Calculated properties

| Formula | Space group | Case | lab value | Theory | Remark | Result |
|---|---|---|---|---|---|---|
| Al1 Na1 O4 Zr1 | I-4 | - | - | PBEsol | - | bulk modulus 39 GPa |
| CaAuB | P-6m2 | on the lattice of CaIrB | - | HISS | - | theoretical band gap 0.00 eV |
| Ca1 I1 O6 Rb1 Sr1 | R3 | pressurized to 10 GPa | - | r2SCAN | - | change in volume -11.59 % |
| Cd2 Sn2 Te5 Zn1 | R3m | - | - | r2SCAN | - | hole mass (harmonic mean over directions) 0.446 m_e |
| Br4 Cl1 I1 La2 | Amm2 | pressurized to 2 GPa | - | r2SCAN | - | volume 30.2 Å³ per atom |
| Y2Ir2In | Immm | -3% biaxial strain in the (100) plane | - | optB88-vdW | - | density of states within about 0.2 eV of the Fermi level 0.692 states/eV per atom |
| In2 Ni1 Rh1 | Fm-3m | - | - | HSE06 | - | density of states within about 0.2 eV of the Fermi level 0.450 states/eV per atom; mean Fermi velocity 7.704 10⁵ m/s |
| Zr3Co4Ge4 | Immm | - | - | HSE06 | - | formation energy -0.48 eV per atom |
| Cs1 Li1 S2 Zn1 | I-4m2 | - | - | HSE06 | - | theoretical smallest direct gap 3.773 eV |
| CoNiTe4 | P21/c | - | - | OFR2 | - | density of states within about 0.4 eV of the Fermi level 0.661 states/eV per atom |
| Cu1 Ge2 La1 | R-3m | - | - | PET-OMat-S (machine-learned potential) | - | bulk modulus 79 GPa |
| I1 Se1 Y1 | Pmmn | - | - | HSE06+D3 | - | theoretical smallest direct gap 3.179 eV |
| Be2 Hg1 Mg1 Te4 | P3m1 | lattice fixed to that of CdHgBe2Te4 | - | GW (G0W0@HSE06) | - | theoretical smallest direct gap 1.923 eV |
| Cu2Al | Cmc21 | - | - | r2SCAN | - | lowest optical phonon at the zone centre (negative if imaginary) 79.43 cm⁻¹ |
| Mo1 Pt1 Te4 | P-3m1 | - | - | LDA | - | density of states within about 0.2 eV of the Fermi level 0.602 states/eV per atom; largest spin moment on one atom 0.000 μB |
| Ba1 S4 Sr3 | P4/mmm | - | - | LDA | - | formation energy -2.29 eV per atom |
| I1 La1 Li2 O6 | R-3 | pressurized to 8 GPa | - | LMBJ | - | theoretical band gap 5.03 eV |
| Al1 Mg1 Sr1 Zn1 | F-43m | pressurized to 1.5 GPa | - | HISS+SOC | without LO-TO splitting | highest zone-center phonon 233 cm⁻¹ |
| Ba1 Fe1 O3 | Pm-3m | - | saturation moment per atom = 0.7 μB (cubic perovskite, powder, in a saturating field, magnetisation) | BEEF-vdW | - | magnetic moment 0.72 μB per atom |
| Co1 Mo3 | Immm | +1% strain along the [001] axis, no transverse cell relaxation | - | r2SCAN | - | density of states within about 0.2 eV of the Fermi level 0.742 states/eV per atom; mean Fermi velocity 4.559 10⁵ m/s; spin polarisation near the Fermi level 6.33 %; largest spin moment on one atom 1.877 μB |
| Ag1 Cu1 Ga2 La1 | I-4m2 | - | - | SOGGA11 | - | density of states within about 0.2 eV of the Fermi level 0.615 states/eV per atom |
| aluminum arsenate | F-43m | - | - | PBEsol | without LO-TO splitting | highest zone-center phonon 1087 cm⁻¹ |
| InAl2P3 | Imm2 | on the lattice of InAl2As3 | - | PBEsol | - | electron effective mass 0.11 electron masses |
| copper dialuminide | Cmcm | - | - | r2SCAN | - | electron-phonon coupling constant λ 0.425; electrons' mean free path at 300 K 12.53 nm |